{"compound": "ZnK₄P₂", "space_group": "C222₁", "method": "PET-OMAD-S+D3(BJ) (machine-learned potential)", "volume per atom [Å3/atom]": 28.4, "measured": "ZnK4P2 (R-3m): volume = 34.53 Å³/atom (diffraction)"}
{"compound": "ReMoW₂S₈", "space_group": "Pmm2", "system": "biaxially strained by -0.75% in the (010) plane", "method": "DFT (PBE)", "density of states within about 0.4 eV of the Fermi energy [states/eV per atom]": 0.226}
{"compound": "W₄STe₇", "space_group": "Pm", "method": "rVV10", "remark": "doubtful: it includes the strain energy of another functional's geometry", "formation energy [eV per atom]": 0.00}
{"compound": "ZrNbN2", "space_group": "P4/mmm", "method": "DFT (PBEsol)", "volume per atom [Å3/atom]": 11.1}
{"compound": "SnNb₂Sr₃O₉", "space_group": "P4/mmm", "method": "AM05", "remark": "doubtful: it includes the strain energy of another functional's geometry", "formation energy [eV per atom]": -2.77}
{"compound": "MoCaBa₂O₆", "space_group": "Fm3̄m", "system": "biaxially strained by -1.5% in the (001) plane", "method": "HSE06@PBE", "computed direct gap Eg,dir [eV]": 3.966}
{"compound": "Al4AsSb3", "space_group": "Cm", "system": "-0.75% biaxial strain in the (010) plane", "method": "PET-OMat-S (machine-learned potential)", "E_strained − E_unstrained [meV per atom]": 1.183, "average in-plane normal stress (+ tensile, − compressive) [GPa]": -0.861}
{"compound": "Li₂H", "space_group": "P3̄m1", "method": "DFT (PBEsol)", "density of states within about 0.2 eV of the Fermi energy [states/eV per atom]": 0.179, "average band velocity magnitude at EF [10⁵ m/s]": 6.939}
{"compound": "ZrSiC₂", "space_group": "P6₃mc", "method": "PET-OMat-S (machine-learned potential)", "Hill-averaged shear modulus GH [GPa]": 55.27, "E_VRH [GPa]": 148.9, "elastic stiffness constant C11 [GPa]": 261.7, "elastic stiffness constant C12 [GPa]": 98.91, "elastic stiffness constant C13 [GPa]": 123.2, "elastic stiffness constant C33 [GPa]": 242.3}
{"compound": "Ge₂ZrTiO₆", "space_group": "Pmm2", "method": "HSE06 hybrid DFT", "computed direct gap Eg,dir [eV]": 3.174}
{"compound": "GaCuS₂", "space_group": "P4/mmm", "system": "+3% axial strain in the [001] direction", "method": "CHGNet 0.3.0 (machine-learned potential)", "remark": "without LO-TO splitting", "highest Γ-point phonon frequency [1/cm]": 173, "measured": "unstrained GaCuS2 (chalcopyrite, I-42d): highest zone-centre phonon = 372 cm⁻¹ (Raman spectroscopy)"}
{"compound": "FeTiLa₂O₆", "space_group": "R3̄", "system": "biaxially strained by -2% in the (0001) plane", "method": "MS2", "total magnetic moment per atom [μB/atom]": 0.01}
{"compound": "ZrGe2SiO8", "space_group": "Cmmm", "system": "-1.6% biaxial strain in the (001) plane", "method": "HSE06@PBE", "computed band gap [eV]": 4.13}
{"compound": "CrRhCaO₄", "space_group": "P2₁2₁2₁", "method": "PBE+U", "computed gap between occupied and unoccupied bands at the sampled k-points (may overestimate the band gap, reported as 0 below 0.1 eV) [eV]": 0.13}
{"compound": "TiAl₂Ba₃O₈", "space_group": "Cm", "system": "biaxially strained by +1% in the (001) plane", "method": "DFT (PBEsol)", "computed band gap [eV]": 2.39}
{"compound": "cubic K₂SiF₆", "system": "-1.5% axial strain in the [111] direction", "method": "MACE-MPA-0 (machine-learned potential)", "E_strained − E_unstrained [meV per atom]": 0.262, "uniaxial stress (tension positive) [GPa]": -0.348}
{"compound": "WGeO4", "space_group": "Pnna", "method": "PET-OMAD-S (machine-learned potential)", "volume per atom [Å3/atom]": 13.0}
{"compound": "Ag3Cu2NiSn2", "space_group": "Pmm2", "system": "-1.5% biaxial strain in the (001) plane", "method": "MACE-MPA-0 (machine-learned potential)", "E_strained − E_unstrained [meV per atom]": 2.237, "average in-plane normal stress (+ tensile, − compressive) [GPa]": -1.400}
{"compound": "Hf2TiMoSi4", "space_group": "Pmm2", "method": "DFT (PBE)", "formation energy [eV per atom]": -0.37}
{"compound": "Bi₃SbTe₆", "system": "ultrathin sheet, +1% uniaxial strain along the shortest lattice vector", "method": "HSE06@PBE", "computed direct gap Eg,dir [eV]": 1.544}
{"compound": "AlGa₇P₃As₅", "space_group": "Cm", "system": "biaxially strained by -1.6% in the (001) plane", "method": "DFT (PBEsol)", "unit-cell edge length a [Å]": 12.88, "unit-cell parameter b [Å]": 3.883, "length of lattice vector c [Å]": 13.79, "mass density [g cm⁻³]": 4.794, "average nearest-neighbor distance ⟨dNN⟩ [Å]": 2.375, "smallest first-neighbour distance of arsenic [Å]": 2.413}
{"compound": "AgC₁₂", "space_group": "P6/mmm", "method": "rev-vdW-DF2", "lowest optical phonon frequency at Γ (imaginary shown as negative) [1/cm]": -30.66}
{"compound": "AlNbTi₂C₂", "space_group": "P3m1", "method": "DFT (PBE)", "unit-cell edge length a [Å]": 3.108, "length of lattice vector c [Å]": 18.71, "mass density [g cm⁻³]": 5.086, "average nearest-neighbor distance ⟨dNN⟩ [Å]": 2.252, "smallest first-neighbour distance of aluminum [Å]": 2.876, "distance from Al to its farthest first-shell neighbor [Å]": 3.108}
{"compound": "Sn₃CuO₄", "space_group": "P4mm", "system": "biaxially strained by -1.6% in the (001) plane", "method": "PBE+D3(BJ)", "volume per atom [Å3/atom]": 16.1}
{"compound": "NbV₂TiO₈", "space_group": "Pm", "system": "[010], [100] shear strain component = +6.75%", "method": "DFT (PBE)", "average nearest-neighbor distance ⟨dNN⟩ [Å]": 1.861}
{"compound": "MoSe₂", "system": "ultrathin sheet", "method": "DFT (PBEsol)", "average nearest-neighbor distance ⟨dNN⟩ [Å]": 2.514, "separation of the outermost nuclei along the surface normal [Å]": 3.327, "unit-cell edge length a [Å]": 3.265, "average distance from the Se site to its 3 nearest neighbors [Å]": 2.514}
{"compound": "BaNiC2O6", "space_group": "C2/m", "method": "r2SCAN meta-GGA", "total magnetic moment per atom [μB/atom]": 0.00}
{"compound": "In₃ScBi₂N₆", "space_group": "C2", "method": "r2SCAN meta-GGA", "average distance from the Bi site to its 6 nearest neighbors [Å]": 2.485}
{"compound": "cubic NbN", "system": "under an applied pressure of 4 GPa", "method": "DFT (PBE)", "remark": "without LO-TO splitting", "highest Γ-point phonon frequency [1/cm]": 392}
{"compound": "Fe₄AsP", "space_group": "P4mm", "system": "biaxially strained by -1.2% in the (001) plane", "method": "TPSS", "density of states within about 0.4 eV of the Fermi energy [states/eV per atom]": 0.936, "maximum local spin moment [μ_B]": 1.934}
{"compound": "In2GaAl2N5", "space_group": "R3m", "method": "PET-OMat-S (machine-learned potential)", "lowest optical phonon frequency at Γ (imaginary shown as negative) [1/cm]": 64.97}
{"compound": "Mo₄SSe₇", "space_group": "Pm", "system": "uniaxial ε_[100] = +2%, ε⊥ = 0", "method": "r2SCAN+D3(BJ)", "average nearest-neighbor distance ⟨dNN⟩ [Å]": 2.499, "smallest first-neighbour distance of molybdenum [Å]": 2.416, "distance from Mo to its farthest first-shell neighbor [Å]": 2.554}